Computed values

Crystal, Space group, System, Method, Remark, Result, lab value
RhSr₂O₂S₂, "I4/mmm, tetragonal", -, MACE-MPA-0 (machine-learned potential), -, C44 15.49 GPa, -
Sn4Ge7Si, P3m1, -, GFN1-xTB (tight binding), -, C44 14.71 GPa, -
AuNaSe, "P4/nmm, tetragonal", -, GGA-PBEsol, doubtful, C44 11.76 GPa; Poisson's ratio (Voigt–Reuss–Hill average) 0.354; longitudinal acoustic velocity (polycrystalline average) 2.807 km s⁻¹; polycrystalline transverse sound velocity 1.333 km s⁻¹; Debye temperature from elastic wave velocities 162.0 K, -
bcc Fe, "Im-3m, cubic", -, GGA-PBEsol, -, C44 120.6 GPa; max. atomic spin moment ms 2.171 Bohr magnetons, "C44 117 GPa (single crystal, 298 K), ordered moment 2.2 μB (for Fe, neutron scattering)"
NaSb, "P4/mmm, tetragonal", -, MACE-MPA-0 (machine-learned potential), -, C44 11.70 GPa; Poisson's ratio (Voigt–Reuss–Hill average) 0.300; longitudinal acoustic velocity (polycrystalline average) 3.534 km s⁻¹; polycrystalline transverse sound velocity 1.889 km s⁻¹; Debye temperature from elastic wave velocities 210.8 K, -
FeIr2Ni, P4/mmm, -, SevenNet-l3i5 (machine-learned potential), not the ground state, C44 137.3 GPa; Poisson's ratio (Voigt–Reuss–Hill average) 0.334; longitudinal acoustic velocity (polycrystalline average) 4.883 km s⁻¹; polycrystalline transverse sound velocity 2.435 km s⁻¹; Debye temperature from elastic wave velocities 348.7 K, -
Sr2HfPbO6, P4/mmm, -, SevenNet-0 (machine-learned potential), -, C44 57.98 GPa, -
Sr2NF, R-3m, -, PET-MAD-S 1.6 (machine-learned potential), -, C44 37.47 GPa; Poisson's ratio (Voigt–Reuss–Hill average) 0.208; longitudinal acoustic velocity (polycrystalline average) 4.981 km s⁻¹; polycrystalline transverse sound velocity 3.022 km s⁻¹; Debye temperature from elastic wave velocities 372.3 K, -
In₃PAs₂, "I-4m2, tetragonal", -, GGA-PBE, -, C44 35.93 GPa; Poisson's ratio (Voigt–Reuss–Hill average) 0.280; Vickers hardness HV from an empirical formula 4.117 GPa; longitudinal acoustic velocity (polycrystalline average) 4.173 km s⁻¹; polycrystalline transverse sound velocity 2.305 km s⁻¹; Debye temperature from elastic wave velocities 250.9 K, -
SrEuSeTe, "R3m, rhombohedral", -, MACE-MPA-0 (machine-learned potential), -, C44 32.33 GPa; Poisson's ratio (Voigt–Reuss–Hill average) 0.233; longitudinal acoustic velocity (polycrystalline average) 3.611 km s⁻¹; polycrystalline transverse sound velocity 2.132 km s⁻¹; Debye temperature from elastic wave velocities 218.9 K, -
CdS, P63mc, on the lattice of CdSe, PET-OMAD-S (machine-learned potential), -, C44 17.28 GPa; Poisson's ratio (Voigt–Reuss–Hill average) 0.253; longitudinal acoustic velocity (polycrystalline average) 3.692 km s⁻¹; polycrystalline transverse sound velocity 2.123 km s⁻¹; Debye temperature from elastic wave velocities 230.7 K, "unstrained CdS (P63mc): longitudinal speed of sound 4.5 km/s (single crystal, 300 K, piezoelectrically active mode), transverse speed of sound 1.8 km/s (300 K), Debye temperature 216 K (calorimetric, low-temperature limit, T = 0; Mn impurity present); unstrained CdS (greenockite, P63mc): C44 15.3 GPa (single crystal, 298 K, constant electric field); unstrained CdS (hexagonal, P63mc): Poisson's ratio 0.38 (polycrystal, 293 K)"
MoTiAg₂O₆, "P4/mmm, tetragonal", -, CHGNet 0.3.0 (machine-learned potential), -, C44 42.84 GPa; Poisson's ratio (Voigt–Reuss–Hill average) 0.334; longitudinal acoustic velocity (polycrystalline average) 6.300 km s⁻¹; polycrystalline transverse sound velocity 3.148 km s⁻¹; Debye temperature from elastic wave velocities 457.7 K, -
SbIn2P3, P-6m2, -, PET-OMAD-S (machine-learned potential), -, C44 27.60 GPa; Poisson's ratio (Voigt–Reuss–Hill average) 0.346; longitudinal acoustic velocity (polycrystalline average) 4.315 km s⁻¹; polycrystalline transverse sound velocity 2.092 km s⁻¹; Debye temperature from elastic wave velocities 253.2 K, -
ZnCuFeMo, "P4mm, tetragonal", -, PET-OMat-S (machine-learned potential), -, C44 104.3 GPa; Poisson's ratio (Voigt–Reuss–Hill average) 0.334; longitudinal acoustic velocity (polycrystalline average) 5.171 km s⁻¹; polycrystalline transverse sound velocity 2.584 km s⁻¹; Debye temperature from elastic wave velocities 363.9 K, -
Sn5S8Se2, P3m1, -, MACE-MPA-0+D3(BJ) (machine-learned potential), -, C44 11.14 GPa; Poisson's ratio (Voigt–Reuss–Hill average) 0.248, -
Pb4CdSeTe4, R3m, -, GFN1-xTB (tight binding), -, C44 35.32 GPa; Poisson's ratio (Voigt–Reuss–Hill average) 0.358; longitudinal acoustic velocity (polycrystalline average) 3.475 km s⁻¹; polycrystalline transverse sound velocity 1.633 km s⁻¹; Debye temperature from elastic wave velocities 177.9 K, -
ordered Sn₀.₂₅Si₀.₇₅, "P3m1, trigonal", -, PET-MAD-S 1.6 (machine-learned potential), -, C44 33.55 GPa; Poisson's ratio (Voigt–Reuss–Hill average) 0.261; Vickers hardness HV from an empirical formula 6.148 GPa; longitudinal acoustic velocity (polycrystalline average) 5.935 km s⁻¹; polycrystalline transverse sound velocity 3.375 km s⁻¹; Debye temperature from elastic wave velocities 389.6 K, -
Ni₂PdSi₃, "P4mm, tetragonal", -, MACE-MPA-0 (machine-learned potential), -, C44 75.56 GPa, -
CoCu₂Ag, "P-6m2, hexagonal", -, EAM (force field), -, C44 26.31 GPa; Poisson's ratio (Voigt–Reuss–Hill average) 0.382; longitudinal acoustic velocity (polycrystalline average) 4.208 km s⁻¹; polycrystalline transverse sound velocity 1.836 km s⁻¹; Debye temperature from elastic wave velocities 260.5 K, -
InAg₃Eu₄As₄, "P-6m2, hexagonal", -, MACE-MPA-0 (machine-learned potential), -, C44 21.91 GPa, -
GaIn₄AsSb₄, "R-3m, rhombohedral", -, PET-OMat-S (machine-learned potential), -, C44 25.86 GPa; Poisson's ratio (Voigt–Reuss–Hill average) 0.365; longitudinal acoustic velocity (polycrystalline average) 3.162 km s⁻¹; polycrystalline transverse sound velocity 1.456 km s⁻¹; Debye temperature from elastic wave velocities 163.0 K, -
Ga₂In₃Sb₂As₃, "R3m, rhombohedral", -, SevenNet-0 (machine-learned potential), -, C44 15.97 GPa, -
TiN, -, -, r²SCAN, -, C44 178.1 GPa; Poisson's ratio (Voigt–Reuss–Hill average) 0.224; longitudinal acoustic velocity (polycrystalline average) 10.22 km s⁻¹; polycrystalline transverse sound velocity 6.094 km s⁻¹; Debye temperature from elastic wave velocities 947.4 K, "C44 163 GPa (cubic), Poisson's ratio 0.19 (polycrystal, 298 K), longitudinal speed of sound 9.4 km/s (Brillouin scattering), transverse speed of sound 5.72 km/s (Brillouin scattering), Debye temperature 636 K (rock-salt (B1))"
GaAgCs₂Cl₆, "P4/mmm, tetragonal", -, PET-OMat-S (machine-learned potential), -, C44 8.33 GPa, -
BAlAsSb, "R3m, rhombohedral", -, PET-OMAD-S (machine-learned potential), -, C44 33.51 GPa, -
2H-SiC, "P6₃mc, hexagonal", -, PET-OMat-S (machine-learned potential), -, C44 155.1 GPa; Poisson's ratio (Voigt–Reuss–Hill average) 0.155; Vickers hardness HV from an empirical formula 28.27 GPa; longitudinal acoustic velocity (polycrystalline average) 12.03 km s⁻¹; polycrystalline transverse sound velocity 7.686 km s⁻¹; Debye temperature from elastic wave velocities 1148 K, "SiC (3C, F-43m): Debye temperature 1200 K; SiC (phase not stated): Knoop hardness 2600 kgf/mm² (298 K), transverse speed of sound 7.27 km/s (approximate); SiC (α, P63mc): Poisson's ratio 0.168, longitudinal speed of sound 12200 m/s, or 12.2 km/s (ceramic)"
rock-salt LaS, -, -, PW91, -, C44 22.62 GPa; Poisson's ratio (Voigt–Reuss–Hill average) 0.288; longitudinal acoustic velocity (polycrystalline average) 4.913 km s⁻¹; polycrystalline transverse sound velocity 2.680 km s⁻¹; Debye temperature from elastic wave velocities 301.4 K, "Debye temperature 276 K (calorimetric, low-temperature specific heat)"
ordered Ta₀.₂Nb₀.₈C, "P-6m2, hexagonal", -, PET-OMat-S (machine-learned potential), -, C44 42.22 GPa; Poisson's ratio (Voigt–Reuss–Hill average) 0.356; longitudinal acoustic velocity (polycrystalline average) 6.650 km s⁻¹; polycrystalline transverse sound velocity 3.146 km s⁻¹; Debye temperature from elastic wave velocities 463.9 K, -
MgAg2Sc, Fm-3m, -, GGA-PBE, -, C44 42.53 GPa; Poisson's ratio (Voigt–Reuss–Hill average) 0.331; longitudinal acoustic velocity (polycrystalline average) 4.247 km s⁻¹; polycrystalline transverse sound velocity 2.133 km s⁻¹; Debye temperature from elastic wave velocities 265.4 K, -
TiAl₂, "Fm-3m, cubic", -, GGA-PBE, -, C44 6.80 GPa; Poisson's ratio (Voigt–Reuss–Hill average) 0.452; longitudinal acoustic velocity (polycrystalline average) 5.346 km s⁻¹; polycrystalline transverse sound velocity 1.587 km s⁻¹; Debye temperature from elastic wave velocities 198.5 K, -
GaSc₂Y₂N₅, "R3m, rhombohedral", -, SevenNet-l3i5 (machine-learned potential), -, C44 91.38 GPa, -
BaSrAsI, R3m, -, PET-OMAD-S (machine-learned potential), -, C44 15.37 GPa; Poisson's ratio (Voigt–Reuss–Hill average) 0.261; longitudinal acoustic velocity (polycrystalline average) 3.052 km s⁻¹; polycrystalline transverse sound velocity 1.737 km s⁻¹; Debye temperature from elastic wave velocities 171.8 K, -